Calculated properties

crystal & symmetry & case & theory & calculated E_gap [eV] & observed \\
\hline
Sn₃Si₆C & Imm2 & at 2 GPa & vdW-DF2 & 0.00 & - \\
h-BN & P6₃/mmc & +2.4% biaxial strain in the (0001) plane & HSE06 & 5.37 & unstrained BN (h-BN, P63/mmc): band gap = 6.1 eV \\
SrSbS₂Cl & C2/m & - & GW (G0W0 from r2SCAN) & 2.59 & - \\
magnesium tungsten oxide MgWO₄ & Cmcm & - & HSE06 & 6.33 & MgWO4 (wolframite, P2/c): band gap = 4.06 eV (direct, optical absorption) \\
RuPt₃Cu₂Al₆ intermetallic & I4mm & - & HISS & 0.00 & - \\
sodium hafnium nitride NaHf₂N₃ & P3̄m1 & - & M06 & 3.79 & - \\
Nb₃CuAu₂Zn₆ intermetallic & Cmmm & - & HSE06 & 0.00 & - \\
Bi4P2S3 & P-3m1 & on the lattice of Bi4As2S3 & r2SCAN+D3(BJ) & 0.85 & - \\
lanthanum hafnium zirconium oxide La₂HfZrO₇ & Cm & at 5 GPa & LDA & 2.90 & - \\
BaCu₂GeS₄ & P3₁21 & -0.8% biaxial strain in the (0001) plane & revPBE0 & 3.24 & unstrained BaCu2GeS4 (P3121): band gap = 2.47 eV (powder) \\
Ca2AuSb & Fm-3m & on the lattice of Ca2AuBi & HSE06 & 0.34 & - \\
Au & Fm-3m & +1.5% uniaxial strain along [111] & HSE06 & 0.00 & unstrained Au (Fm-3m): band gap = 0 eV (a metal, no gap) \\
Be₂SnSiP₄ & I4̄ & +2% biaxial strain in the (001) plane & vdW-DF3-opt1 & 0.93 & - \\
Ga2Al3 & R-3m & - & HSE06 & 0.00 & - \\
zirconium copper phosphide ZrCu₅P & P4/mmm & on the lattice of ZrIr5P & HSE06 & 0.00 & - \\
Y₃Lu₃Ru₄In₂ intermetallic & I4/mmm & - & HISS & 0.00 & - \\
V3MoSe2Te6 & P3m1 & on the lattice of W3MoSe2Te6 & HSE06 & 0.00 & - \\
BaMgAl₃ intermetallic & I4̄m2 & - & PBEsol & 0.00 & - \\
RbCdIrBr₄Cl₂ & C2 & +3.6% biaxial strain in the (100) plane & rSCAN & 2.16 & - \\
zinc lead tin telluride ZnPb₃Sn₂Te₆ & C2/m & - & PBEsol0+SOC & 0.73 & - \\
Sr₂RuGa intermetallic & R3m & at 4.5 GPa & HSEsol & 0.00 & - \\
WNb2Mo3 & P4/mmm & - & PBEsol & 0.00 & - \\
titanium vanadium carbide Ti₂V₂C₃ & I4/mmm & - & vdW-DF-cx & 0.00 & - \\
magnesium indium aluminum telluride MgInAlTe₄ & I4̄ & - & PBE0-1/3 & 3.36 & - \\
lithium iron chloride LiFeCl₆ & P1̄ & on the lattice of LiRuCl6 & M08-SO & 2.96 & - \\
RbKMgGeO₄ & I4̄ & - & HSE06 & 5.23 & - \\
TiZrSSe₃ & P3m1 & on the lattice of TiMoSSe3 & r2SCAN+D3(BJ) & 0.00 & - \\
MgHfZnGa intermetallic & Pmmm & +0.75% biaxial strain in the (010) plane & HSE06 & 0.00 & - \\
1T-HfS2 & P-3m1 & +1.5% biaxial strain in the (0001) plane, other dimensions held & GW (G0W0 from r2SCAN) & 2.32 & unstrained HfS2 (P-3m1): band gap = 1.9 eV \\
RaSrBiAsO₆ & R3 & on the lattice of BaSrBiAsO6 & PBEsol & 1.68 & - \\
GaNbO4 & I-4 & +1% uniaxial strain along [110] & evGW0@PBEsol & 7.32 & - \\
ordered Mg₀.₅Cd₀.₅O & I4̄2d & - & mBJ & 2.99 & - \\